DFT results

Calculations on GeSiO4 (P2221) with hybrid DFT (HSE06) yield a cell volume per atom of 15.8 Å³/atom.

Calculations on wurtzite ZnO (P63mc) (+0.8% biaxial strain in the (10-10) plane) with DFT (LDA) yield a cell volume per atom of 11.3 Å³/atom. In experiments on unstrained ZnO (P63mc), the volume is 11.90 Å³/atom (298 K, diffraction).

Calculations on GaSiS (R-3m) with optB88-vdW yield a cell volume per atom of 22.3 Å³/atom.

Calculations on InGaZnO4 (R3m) (-4.5% uniaxial strain along [11-20]) with LC-ωPBE yield a calculated energy gap of 8.39 eV. Experimentally, unstrained InGaZnO4 (phase not stated) has a band gap of 3.4 eV.

Calculations on CoTi4P (I422) with PET-OMat-S (machine-learned potential) yield a ΔHf of -0.64 eV per atom.

With DFT-PBEsol, we obtain for Rh2Cr (Cmcm) a density of states within about 0.2 eV of the Fermi energy of 0.866 states/eV per atom, an arithmetic mean of the Voigt and Reuss shear moduli of 156.1 GPa, a Young's modulus E in the Hill approximation of 398.2 GPa, a Poisson's ratio (Voigt–Reuss–Hill average) of 0.276, a polycrystalline longitudinal sound velocity of 6.712 km s⁻¹ and a transverse elastic wave velocity in the polycrystal of 3.734 km s⁻¹.

With r²SCAN+rVV10, we obtain for Cd3Mg2S3Se2 (R3m) ((0001)-plane biaxial strain: -1.5%) a calculated direct band gap of 1.343 eV.

With DFT-PBEsol, we obtain for W3MoO12 (Pm) (remark: doubtful) a conduction-band effective mass of 0.36 m_e.

Calculations on In2HgTeSe3 (Cm) with hybrid DFT (HSE06) yield a calculated energy gap of 1.21 eV.

Calculations on ZnHgCd2S3Se (Pm) with MACE-MPA-0 (machine-learned potential) yield a ΔHf of -0.54 eV per atom.

Calculations on PtZrGe (P63mc) with hybrid DFT (HSE06) yield a density of states within about 0.2 eV of the Fermi energy of 0.196 states/eV per atom.

With M06-SX, we obtain for Nb2MoPt (P4/mmm) (on the lattice of Nb2MoCu) a density of states within about 0.2 eV of the Fermi energy of 0.581 states/eV per atom and a Fermi-surface average of vF of 5.975 10⁵ m/s.

With RPA@r²SCAN, we obtain for AlPtF6 (C2/m) a ΔHf of -2.32 eV per atom.

Calculations on Pb3Mg2S5 (R-3m) (uniaxial strain ε = +2% along [1-100]) with r²SCAN+rVV10 yield a strain energy Es of 1.952 meV per atom and a tension-positive uniaxial stress of 1.372 GPa.

With DFT (r2SCAN), we obtain for Bi2Se2Te (I4/mmm) a cell volume per atom of 30.7 Å³/atom. When Bi2Se2Te (R-3m) is measured, the volume is 29.43 Å³/atom (diffraction).

Calculations on InGa2AlO6 (R-3) (+1.5% biaxial strain in the (0001) plane, other dimensions held) with DFT (r2SCAN) yield an average nearest-neighbour interatomic distance of 1.950 Å, a shortest bond length from In to its first coordination sphere of 2.187 Å and a longest In bond length in the first coordination shell of 2.187 Å.

With optPBE-vdW, we obtain for NiPt2Zr (P4/mmm) a ΔHf of -0.89 eV per atom.

With r²SCAN+D3(BJ), we obtain for Pt3STe5 (R3) a ΔHf of -0.41 eV per atom.

With DFT (r2SCAN), we obtain for GaIn3NAs3 (Cm) a cell volume per atom of 23.4 Å³/atom.

Calculations on HfSSe (P3m1) (at p = 0.5 GPa) with HSE06+D3(BJ) yield a min. optical phonon freq. at Γ (imag. as negative) of 25.52 cm^-1.

Calculations on ZrKCsF6 (P312) ((10-10)-plane biaxial strain: -3%) with DFT (r2SCAN) yield a unit-cell parameter c of 5.614 Å, a ρ of 3.105 g cm⁻³, an average nearest-neighbour interatomic distance of 2.189 Å, a shortest bond length from F to its first coordination sphere of 2.016 Å, a longest F bond length in the first coordination shell of 2.020 Å and a lattice strain Δd/d0 of the (10-10) planes of 2.871 %.

Calculations on Sr3V2O8 (R-3m) (+1.5% biaxial strain in the (10-10) plane) with r²SCAN+SOC yield a strain energy Es of 3.332 meV per atom and a mean in-plane stress (negative in compression) of 2.447 GPa.

With LAK, we obtain for Y2InC (R-3m) a ΔHf of -0.52 eV per atom.

Calculations on SnPb2MgTe4 (P2/m) with r²SCAN+rVV10 yield a calculated energy gap of 0.24 eV.